{"formula": "RbY2F7", "sg": "Cmmm", "xc": "DFT-r2SCAN", "average volume per atom [Å3/atom]": 17}
{"formula": "ThIr2", "sg": "Fd-3m", "xc": "DFT-r2SCAN", "average volume per atom [Å3/atom]": 19, "experimental value": "volume 18.60 Å³/atom (diffraction)"}
{"formula": "Sr2Y2RhPd3", "sg": "Pmm2", "xc": "DFT-r2SCAN", "average volume per atom [Å3/atom]": 24}
{"formula": "CaF2-type PtIn2", "xc": "DFT-PBE", "average volume per atom [Å3/atom]": 23, "experimental value": "volume 21.37 Å³/atom (diffraction)"}
{"formula": "CaGdPt2", "sg": "Fm-3m", "xc": "DFT-r2SCAN", "average volume per atom [Å3/atom]": 21}
{"formula": "Y2CuO2Br3", "sg": "Pm", "xc": "r2SCAN+rVV10", "average volume per atom [Å3/atom]": 21}
{"formula": "LiCo2Ge", "sg": "Fm-3m", "xc": "DFT-r2SCAN", "average volume per atom [Å3/atom]": 11, "experimental value": "volume 11.41 Å³/atom (diffraction)"}
{"formula": "NaSrBi2O6", "sg": "Pmc21", "xc": "DFT-PBEsol", "average volume per atom [Å3/atom]": 14}
{"formula": "Cu3Au-type Nb3Si", "xc": "DFT-r2SCAN", "average volume per atom [Å3/atom]": 17, "experimental value": "volume 18.79 Å³/atom (diffraction)"}
{"formula": "SrCu2P2", "sg": "I4/mmm", "xc": "DFT-r2SCAN", "average volume per atom [Å3/atom]": 17}
{"formula": "CuSiBS4", "sg": "I-4", "xc": "r2SCAN+rVV10", "average volume per atom [Å3/atom]": 17}
{"formula": "ZrV2Ru5Ge2", "sg": "R-3m", "xc": "DFT-r2SCAN", "average volume per atom [Å3/atom]": 14}